Q: What does r2SCAN+SOC give for the Cu2SnS3 (010) surface (Fdd2) (11.4 Å film)?
A: The ionization potential (IP) is 5.0 eV.
As measured, Cu2SnS3 (Cc) has an ionisation energy of 5.18 eV (powder, photoemission yield spectroscopy).

Q: What does HSEsol give for the Ba2InPbP (010) surface (P2_1/m) (4.7 Å film) (remark: doubtful: this k-mesh is coarse for a metal)?
A: The ionization potential (IP) is 2.5 eV.

Task: estimate the r2SCAN+rVV10 result for the Tl2CO3 (001) surface (C2/m) (12.8 Å film).
Answer: ionization potential (IP) 5.8 eV

Q: What does DFT-PBEsol give for the Cd3Hg2S2Te3 (11-20) surface (R3m) (4.4 Å film)?
A: The ionization potential (IP) is 5.4 eV.

Task: estimate the DFT-PBEsol result for the Sr2TaN3 (001) surface (C2/c) (12.5 Å film).
Answer: ionization potential (IP) 4.1 eV

Q: What does DFT-HSE06 give for the (11-20) surface of Cd4SnS3Te2 (R3m) (4.1 Å film) (remark: doubtful: this k-mesh is coarse for a metal)?
A: The ionization potential (IP) is 5.9 eV.

Q: What does DFT-PBEsol give for the (100) surface of TlAuI6 (C2/m) (14.7 Å film)?
A: The ionization potential (IP) is 5.7 eV.

Task: estimate the sX-LDA result for the CsKNa2Te2 (11-20) surface (P-3m1) (10.7 Å film).
Answer: ionization potential (IP) 4.3 eV

Q: What does DFT-HSE06 give for Mo_W (next to 2 Se and 4 Te) in a sheet of ordered WSe0.5Te1.5 (1 in 12) (remark: doubtful)?
A: The ionization potential (IP) is 5.3 eV.

Task: estimate the WC result for the TlIn4I5 (100) surface (Immm) (4.8 Å film).
Answer: ionization potential (IP) 5.2 eV

Q: What does rVV10 give for an atomically thin sheet of ScTeI (Pmmn) (3 layers)?
A: The ionization potential (IP) is 5.3 eV.

Q: What does HSE06+D3 give for an atomically thin sheet of TaSe2H (R3m) (2 layers)?
A: The ionization potential (IP) is 6.2 eV.